Simulation summary

With G₀W₀@PBE, we obtain for P₂Se₅ in P2₁/c (on the r2SCAN+rVV10 structure) a calculated smallest direct gap of 2.11 eV.

In the lab, Bi7O5F11 (C2) shows a band gap of 4.05 eV (UV-vis diffuse reflectance). Calculations on Bi7O5F11 in C2 with AM05 yield a calculated band gap of 4.00 eV.